First-principles data

Compound & Space group & Case & Functional & Remark & Static dielectric constant ε$_0$ & experiment \\
\hline
Mg$_2$CdZnSe$_4$ & P$\bar{4}$m2 & - & DFT-PBEsol & - & 8.8 & - \\
alpha-zinc pyrovanadate & - & biaxial ε$_∥$ = +3%, (001) plane & DFT (r2SCAN) & - & 9.9 & unstrained Zn2V2O7 (C2/c): static permittivity 9.67 (polycrystal, microwave dielectric measurement) \\
barium hexafluorostannate & R$\bar{3}$m, No. 166 & under uniaxial strain of +2% in the [11$\bar{2}$0] direction & DFT (r2SCAN) & - & 8.8 & - \\
Be$_2$Al$_2$Si$_2$P$_3$N$_3$ & P1 & - & DFT-PBEsol & doubtful: differences from other cells or methods may come from unequal k-meshes, smearings or other settings & 14.5 & - \\
BaCdOS & P63mc & - & DFT-PBEsol & - & 11.5 & - \\
RbHS & Cmcm & -2% biaxial strain in the (001) plane & DFT-PBEsol & - & 6.3 & - \\
In$_2$TaNbO$_8$ & P2 & - & DFT (r2SCAN) & - & 18.3 & - \\
Zn5S4Te & I-4m2 & - & DFT-PBEsol & doubtful & 9.8 & - \\